DFT results

AuGaSe$_{2}$ (gold gallium selenide) in I$\bar{4}$2d, No. 122 by HSE06 (remark: without spin-orbit coupling) => theoretical E$_{g}$ 0.06 eV
Nb-Rh compound Nb$_{5}$Rh in Cmmm, No. 65 by PBEsol => theoretical E$_{g}$ 0.00 eV
Zn2GeSiP4 in I-4 by HSE06 => theoretical E$_{g}$ 1.88 eV
TmMnGe (thulium manganese germanide) in Pnma, No. 62 by r2SCAN (remark: 4f levels left out) => theoretical E$_{g}$ 0.00 eV
As$_{3}$Cd$_{2}$PSn$_{2}$ in C2, No. 5 by HSE06 => theoretical E$_{g}$ 0.51 eV
Ag$_{2}$Ta$_{4}$O$_{11}$ (silver tantalum oxide) in R$\bar{3}$c, No. 167 by HSE06 => theoretical E$_{g}$ 4.13 eV [experiment: band gap = 3.9 eV (powder)]
GaGeSe in R$\bar{3}$m, No. 166 by DD-RSH-CAM with spin-orbit coupling => theoretical E$_{g}$ 1.21 eV
CuGePS in R3m by r2SCANh => theoretical E$_{g}$ 0.60 eV